Calculated properties

At the r2SCAN+U level, BeCoF6 in R-3 shows a theoretical smallest valence-to-conduction band separation at the same k-point of 1.90 eV.
At the r2SCAN0 level, monoclinic KYCl4 in P2/c shows a net magnetic moment μ of 0.00 μB/atom.
At the r2SCAN meta-GGA level, rhombohedral Ni2CuAl5 in R3m shows a theoretical bandgap energy of 0.00 eV.
As measured, AgAsS2 (R-3) has a volume of 21.44 Å³/atom (diffraction). At the DFT (PBE) level, AgAsS2 in Pc shows an average volume per atom of 21.5 Å3/atom.
According to HSE06 hybrid DFT, Ba2LaSc2NbO9 in P-3m1 has a theoretical bandgap energy of 4.39 eV.
At the r2SCAN+U+rVV10 level, Mn2SnBr6 in Pnnm shows a maximum altermagnetic spin splitting of 0.22 eV, an avg. altermagnetic splitting ΔE_avg of 0.039 eV and an energy gain of the most stable altermagnetic configuration over the lowest non-altermagnetic one of 0.8 meV per magnetic atom.
According to HSE06+D3, monoclinic FrAlHBr3 in P21/c has an E_f of -1.27 eV atom⁻¹.
At the r2SCAN meta-GGA level, La2CdAl3 in Pmma shows an average volume per atom of 23.3 Å3/atom.
According to r2SCAN meta-GGA, monoclinic LiAlF4 (lithium tetrafluoroaluminate) in P21/c has a net magnetic moment μ of 0.00 μB/atom.
At the HSE06 hybrid DFT level, orthorhombic ordered Ga0.5Al0.5Te in Pna21 shows a theoretical smallest valence-to-conduction band separation at the same k-point of 1.62 eV.
Experiment gives CrF2 (monoclinic, P21/c) a formation enthalpy of -775.3 kJ/mol (298 K). According to r2SCAN+U, monoclinic CrF2 (chromium(II) fluoride) in P21/c has an E_f of -2.62 eV atom⁻¹.
According to r2SCAN meta-GGA, orthorhombic ZnTaWO6 in Cmmm has a rigidity modulus of 100 GPa and a Young's modulus E of 261 GPa.
Measurements on K2Mg(CO3)2 (R-3m) find a density of 2.671 g/cm³ (single crystal). At the r2SCAN meta-GGA level, K2Mg(CO3)2 in R-3m (no spin) shows a mass density of 2.80 g cm⁻³ and an E_coh per atom of 5.30 eV atom⁻¹.
According to HSE06 hybrid DFT, orthorhombic perovskite cesium strontium chloride has a theoretical bandgap energy of 6.63 eV.
According to r2SCAN meta-GGA, tetragonal TiRu3Os2Al4 in P4/mmm has an average volume per atom of 13.6 Å3/atom.
According to r2SCAN meta-GGA, orthorhombic EuIrPt in Imma has a maximum atomic magnetic moment μ_max of 6.74 μ_B, a μ_0M_s of 1.37 T, an abs(P(EF)) of 67 % and a FM stabilisation energy against the most favourable competing order of 41 meV per magnetic atom.